{"formula": "AgGe3SbTe5", "sg": "R3m", "xc": "HSE06", "theoretical energy gap [eV]": 0.49}
{"formula": "Pt2TeCl6", "sg": "P-1", "xc": "r2SCAN+D4", "theoretical energy gap [eV]": 1.62}
{"formula": "AuMgRbS2", "sg": "Cmme", "xc": "HSEsol", "theoretical energy gap [eV]": 2.93}
{"formula": "Li3ScO3", "sg": "R-3c", "xc": "r²SCAN", "theoretical energy gap [eV]": 3.72}
{"formula": "SnNa2Br6", "sg": "P-31m", "xc": "HSE06", "theoretical energy gap [eV]": 2.73}
{"formula": "NaBC2O6", "sg": "C2", "xc": "HSE06", "theoretical energy gap [eV]": 7.82}
{"formula": "KBa4Sb3O", "sg": "I4/mcm", "xc": "HSE06", "theoretical energy gap [eV]": 1.64}
{"formula": "2H-molybdenum ditelluride", "sg": "P63/mmc", "xc": "GGA-PBE", "theoretical energy gap [eV]": 0.97, "experiment": "band gap 1.0 eV (single crystal, resistivity versus temperature)"}
{"formula": "PbBeF4", "sg": "Cmcm", "xc": "HSE06+D3", "theoretical energy gap [eV]": 6.55}
{"formula": "magnesium iodide", "sg": "Pnnm", "xc": "HSE06", "theoretical energy gap [eV]": 3.58}
{"formula": "ThRbCsBr6", "sg": "I-4", "xc": "HSE06", "theoretical energy gap [eV]": 5.40}
{"formula": "lithium zinc phosphide", "sg": "P63mc", "xc": "HSE06", "theoretical energy gap [eV]": 1.99, "experiment": "LiZnP (F-43m): band gap 2.04 eV (optical measurement at room temperature)"}